Zn3WN4 (Pmn21) | a hybrid's calculation of manganese's light (HSE06 ΔSCF on r2SCAN+U's structure, scaled to measurement) | energy of Mn²⁺'s emission: 2.07 eV
copper zinc gallium telluride (CuZn2GaTe4) (I-42m, no. 121), (0 0 1) slab | r2SCAN | surface energy: 0.46 J/m²